First-principles data

At the optB88-vdW level, In5GaNAs5 (space group P3m1, #156) shows a volume of 27 Å³ per atom.

At the GGA-PBEsol level, YSc2In3N6 (space group Cm) shows a mean electron mass of 0.20 electron masses.

According to MACE-MPA-0 (machine-learned potential), Pd8Ge3Si (space group Pmm2) has an energy of formation of -0.4 eV per atom.

According to GGA-PBEsol, Li4SrSe2I2 (space group P4/mmm, #123) (+2% uniaxial strain along [110]) has a lattice constant a of 4.724 Å, a lattice constant c of 11.16 Å, a density of 3.514 g/cm³, a mean distance to the nearest neighbour of 2.684 Å, a shortest distance from Se to its first shell of neighbours of 2.482 Å and a longest distance from Se to its first shell of neighbours of 2.482 Å.

According to GGA-PBEsol, K2Hg2BiSb (potassium mercury bismuth antimonide) (space group P-6m2, #187) has an energy of formation of -0.3 eV per atom.

At the revPBE level, bcc Fe (space group Im-3m) (started as bcc) shows a net moment of 2.2 μB per atom. Experimentally, it has a saturation moment per atom of 2.22 μB (magnetization).

According to PBE+D3(BJ), ZrMo2O8 (zirconium molybdenum oxide) (space group P-3m1, #164) (-0.75% biaxial strain in the (0001) plane) (remark: without LO-TO splitting) has a top optical phonon of 993 cm⁻¹.

At the BLYP level, a sheet of BiSb3Te6 shows an electron affinity of 3.8 eV.

According to GFN1-xTB (tight binding), TiMo2SnSe8 (titanium molybdenum tin selenide) (space group C2/m, #12) (-1% uniaxial strain along [001]) (remark: doubtful: it relaxed to a cell whose proportions differ from the given one's by over 8%) has a volume of 21 Å³ per atom.

According to GGA-PBE, zinc-blende HfC (+3% uniaxial strain along [001]) has a computed smallest direct gap of 0.256 eV.

According to PET-MAD-S 1.6 (machine-learned potential), CuGaSeTe (space group I4mm, #107) (remark: doubtful: it includes the strain energy of another functional's geometry) has an energy of formation of -0.1 eV per atom.

At the GGA-PBE level, ReMoO6 (rhenium molybdenum oxide) (space group P4mm, #99) shows an elastic constant C33 of 198.6 GPa, an elastic constant C44 of 61.54 GPa, a Poisson's ratio (Hill average) of 0.279, a longitudinal speed of sound in a polycrystal of 7.262 km/s, a transverse speed of sound in a polycrystal of 4.021 km/s and an elastic Debye temperature of 556.6 K.

According to GGA-PBE, Pt4Si3Ge (space group Pm, #6) has a volume of 16 Å³ per atom.

At the GW (G₀W₀@PBE) level, CaF2 (calcium fluoride) (space group Fm-3m, #225) (+1% biaxial strain in the (111) plane) shows a computed band gap of 10.9 eV. Experiment gives unstrained CaF2 (Fm-3m) a band gap of 12.0 eV.

According to PET-OMAD-S (machine-learned potential), In4GaSb5 (space group R3m) has a volume of 33 Å³ per atom.

According to HSE06 hybrid DFT, γ-CuBr (space group F-43m) (+3% biaxial strain in the (001) plane) has a computed band gap of 1.2 eV. Experiment gives unstrained CuBr (zincblende, F-43m) a band gap of 2.99 eV.

According to DFT-LDA, a sheet of SnSb2Se2Te2 (remark: doubtful) has an ionization potential of 4.8 eV.

At the GGA-PBE level, AlB3N4 (space group P3m1, #156) (+1% biaxial strain in the (11-20) plane) shows a mean electron mass of 0.77 electron masses.

At the GGA-PBE level, In3AlP2As2 (space group R3m) (-1.5% uniaxial strain along [1-100]) shows a mean transverse strain of 0.395 %.

At the PET-OMat-S (machine-learned potential) level, PdAl2Si2 (palladium aluminum silicide) (space group P-3m1, #164) shows an energy of formation of -0.1 eV per atom.

At the r2SCAN meta-GGA level, α-Fe2O3 (space group R-3c, #167) (+1.5% biaxial strain in the (0001) plane) (remark: doubtful: the run may have ended in a false, metastable or unconverged electronic or spin state) shows a hole mass (harmonic mean over directions) of 1.620 m_e and a largest spin moment on one atom of 4.012 μB. Measurements on unstrained Fe2O3 (α, R-3c) find an ordered moment of 4.9 μB (for Fe).

At the GGA-PBEsol level, NbP (space group I41md) (-3% biaxial strain in the (110) plane) shows an energy relative to the unstrained cell of 44.57 meV/atom and a mean in-plane stress, positive in tension of -16.05 GPa.

According to DFT-LDA, MoW3 (space group Fm-3m) has a volume of 15 Å³ per atom.

According to DFT-LDA, Cr2AlNbSe6 (space group R3) has a density of states within about 0.2 eV of the Fermi level of 0.370 states/eV per atom, a spin polarisation near the Fermi level of -23.69 % and a largest spin moment on one atom of 2.492 μB.

At the GGA-PBE level, WMoGe2Si2 (space group P4mm, #99) (-0.5% uniaxial strain along [110]) shows a volume of 14 Å³ per atom.

According to rev-vdW-DF2, CaSn2ZnO4 (calcium tin zinc oxide) (space group P4mm, #99) has a lattice constant a of 3.965 Å, a lattice constant c of 7.757 Å, a density of 5.540 g/cm³ and a mean distance to the nearest neighbour of 2.156 Å.

At the r2SCAN meta-GGA level, Pb3Sn3S5Se (space group Cm, #8) (-4.5% biaxial strain in the (001) plane) shows a mean in-plane stress, positive in tension of -2.875 GPa.

At the GGA-PBEsol level, hexagonal close-packed La shows a density of states within about 0.2 eV of the Fermi level of 1.752 states/eV per atom.

According to GGA-PBEsol, MgZnSiO4 (space group Imma) has a lattice constant a of 5.704 Å, a lattice constant b of 5.786 Å, a lattice constant c of 8.112 Å, a density of 4.510 g/cm³, a mean distance to the nearest neighbour of 1.786 Å and a shortest distance from O to its first shell of neighbours of 1.669 Å.

At the GGA-PBEsol level, PdNiGe2 (space group Pmn21) (+1.8% shear strain between [100] and [001]) shows a mean distance to the nearest neighbour of 2.402 Å, a shortest distance from Pd to its first shell of neighbours of 2.398 Å and a longest distance from Pd to its first shell of neighbours of 2.906 Å.

According to PET-OMAD-S+D3(BJ) (machine-learned potential), CaCl2 (space group R-3m) has a volume of 25 Å³ per atom. Experimentally, CaCl2 (Pnnm) has a volume of 28.09 Å³/atom (diffraction).

According to GGA-PBEsol, ferroelectric LiNbO3 (space group R3c, #161) has a volume of 11 Å³ per atom. When it is measured, the volume is 10.55 Å³/atom (diffraction).